Task: estimate the TM result for an Ag2Se(1 0 0) slab (Pnma, #62) (10.5 Å film) (remark: doubtful: the cells may differ in a second way, such as a distortion that only some of them made, so their differences needn't come from the stated change).
Answer: ionization energy 5.3 eV

Task: estimate the DFT (r2SCAN) result for an ordered Hg0.8Zn0.2S(1 0 0) slab (I-4m2, #119) (8.1 Å film).
Answer: ionization energy 5.7 eV

Task: estimate the rev-vdW-DF2 result for the (010) surface of fergusonite LuNbO4 (C2/c) (10.8 Å film).
Answer: ionization energy 7.4 eV

Task: estimate the WC result for a GeS2(1 0 0) slab (Fdd2, #43) (6.4 Å film).
Answer: ionization energy 5.3 eV

Q: What does hybrid DFT (HSE06) give for a (11-20) film of NaAcTe2 (about 9 Å thick ({110} on the underlying cubic axes), with Bi for the outermost Ac)?
A: The ionization energy is 5.5 eV.

Task: estimate the DFT (PBEsol) result for the (10-10) surface of LiGaPb2O6 (P-31m) (14.0 Å film).
Answer: ionization energy 6.4 eV

Q: What does DFT (r2SCAN) give for an ordered Cd0.25Zn0.75S(0 1 0) slab (Cm, #8) (7.7 Å film)?
A: The ionization energy is 6.4 eV.

Q: What does PBEsol+D3 give for an Ag2S(0 0 1) slab (P2_12_12_1, #19) (7.1 Å film)?
A: The ionization energy is 5.2 eV.

Task: estimate the DFT (r2SCAN) result for a MnGe4Se5(1 1 0) slab (I4, #79) (12.3 Å film).
Answer: ionization energy 4.5 eV

Task: estimate the vdW-DF-cx result for a two-dimensional crystal of PbClI (P3m1, #156) (4 layers) (remark: doubtful).
Answer: ionization energy 5.5 eV

Q: What does DFT (r2SCAN) give for the (11-20) surface of KAgF6 (R-3m) (3.8 Å film)?
A: The ionization energy is 9.9 eV.

Task: estimate the hybrid DFT (HSE06) result for a RuLiO3(0 0 1) slab (Pnma, #62) (10.0 Å film).
Answer: ionization energy 6.2 eV

Task: estimate the SCAN+rVV10 result for the (110) surface of Mg2ZnS2Se (Cmc21) (12.0 Å film).
Answer: ionization energy 6.7 eV

Q: What does hybrid DFT (HSE06) give for a two-dimensional crystal of AlGaSe3?
A: The ionization energy is 6.8 eV.

Task: estimate the DFT (LDA) result for an elpasolite CrNaK2F6(1 1 0) slab (5.8 Å film).
Answer: ionization energy 4.4 eV

Task: estimate the HISS result for a (100) film of BeZn2Te3 (about 8 Å thick ({110} on the underlying cubic axes), with Se for the outermost Te).
Answer: ionization energy 6.2 eV

Q: What does HSE06@PBE give for the (010) surface of Ga2AlPAs2 (Imm2) (5.9 Å film)?
A: The ionization energy is 5.6 eV.

Q: What does PBEsol+D3(BJ) give for a sheet of InSiTe3 (P-31m) (1 layer)?
A: The ionization energy is 5.1 eV.

Task: estimate the hybrid DFT (HSE06) result for an ordered ZnS0.75Te0.25(11-20) slab (R3m, #160) (5.9 Å film).
Answer: ionization energy 6.2 eV

Q: What does HSE06+D3 give for a two-dimensional crystal of BiAs3S6 (P2_1/m, #11) (2 layers)?
A: The ionization energy is 5.6 eV.

Task: estimate the MVS result for a film, in (001) orientation, of ordered Sc0.6Ga0.4N (about 8 Å thick ({110} on the underlying cubic axes)).
Answer: ionization energy 3.1 eV

Q: What does DFT (LDA) give for a LuLiSTe(11-20) slab (P3m1, #156) (6.1 Å film)?
A: The ionization energy is 5.2 eV.

Task: estimate the hybrid DFT (HSE06) result for the (10-10) surface of Ca2PbBr6 (P-31m) (6.3 Å film).
Answer: ionization energy 6.9 eV

Q: What does r²SCAN+rVV10 give for the (001) surface of SnO2 (Fd-3m) (8.9 Å film)?
A: The ionization energy is 6.5 eV.
Measurements on SnO2 (rutile, P42/mnm) find an ionisation energy of 8.5 eV.

Task: estimate the DFT (LDA) result for the (001) surface of LiCaSb (Pnma) (8.2 Å film).
Answer: ionization energy 3.1 eV

Task: estimate the BLYP result for a HgNa2K2As2(11-20) slab (R-3m, #166) (8.0 Å film).
Answer: ionization energy 2.2 eV

Q: What does DFT (LDA) give for a sheet of W2SeTe3 (P2/m) (4 layers)?
A: The ionization energy is 4.7 eV.

Task: estimate the DFT (PBEsol) result for a ZnCaP(0 0 1) slab (C2/m, #12) (6.3 Å film).
Answer: ionization energy 3.0 eV

Task: estimate the MS1 result for a two-dimensional crystal of Bi3SbGa2Te9 (Cm, #8) (1 layer) (remark: doubtful).
Answer: ionization energy 5.0 eV

Q: What does hybrid DFT (HSE06) give for a Ga2SSe2(0 1 0) slab (Cm, #8) (11.3 Å film)?
A: The ionization energy is 6.6 eV.

Task: estimate the DFT (r2SCAN) result for a two-dimensional crystal of ordered MoS0.6Se1.4 (Cm, #8) (2 layers) (remark: doubtful).
Answer: ionization energy 5.5 eV

Q: What does DFT (LDA) give for a neutral Si vacancy defect (VSi) in a sheet of SiTe2 (24-atom cell)?
A: The ionization energy is 5.0 eV.